First-principles data

Task: estimate the PBEsol result for CaAl2ZrO6 in P4/mmm.
Answer: ρ_calc 4.797 g/cc, average nearest-neighbor distance 1.968 angstrom, cell parameter a 3.641 angstrom, c lattice constant 7.343 angstrom and mean bond length between the Ca site and its 12 nearest neighbours 2.685 angstrom

Q: What does PET-OMat-S (machine-learned potential) give for a sheet of MoSeTe?
A: The ΔHf is -0.38 eV/atom.

Task: estimate the PBE result for GaInCu₂Pd₂ in P6̄m2.
Answer: ρ_calc 9.644 g/cc, average nearest-neighbor distance 2.577 angstrom, cell parameter a 4.329 angstrom, c lattice constant 5.564 angstrom and mean bond length between the Pd site and its 14 nearest neighbours 2.849 angstrom

Q: What does PBE0 give for Sc₂S₃ in C2/m?
A: The theoretical lowest direct bandgap is 3.272 eV.
Experimentally, Sc2S3 (Fddd) has a band gap of 2.8 eV.

Task: estimate the PBEsol result for WCoBa₂O₆ in Fm3̄m.
Answer: elastic tensor component C44 85.71 GPa, highest spin moment of any atom 2.587 Bohr magnetons, Poisson's ratio (Voigt–Reuss–Hill average) 0.314, aggregate compressional wave velocity VP 5.440 km/s, transverse acoustic velocity vT in polycrystalline form 2.833 km/s and Debye temperature from elastic constants 402.4 K
When it is measured, the ordered moment is 2 μB (cubic double perovskite, rock-salt ordered, powder, for Co, 2 K, neutron diffraction).

Task: estimate the PET-MAD-S 1.6 (machine-learned potential) result for ordered W₀.₅Mo₀.₅S₂ in P2/m (remark: doubtful: it includes the strain energy of another functional's geometry).
Answer: ΔHf -0.67 eV/atom

Q: What does PBE give for ScTe in Fm3̄m (remark: doubtful: it includes the strain energy of another functional's geometry)?
A: The ΔHf is -1.09 eV/atom.

Q: What does PET-MAD-S 1.6 (machine-learned potential) give for Mo₂N in P3̄m1?
A: The V/N is 12.0 Å3/atom.
Measurements on Mo2N (I41/amd) find a volume of 11.76 Å³/atom (diffraction).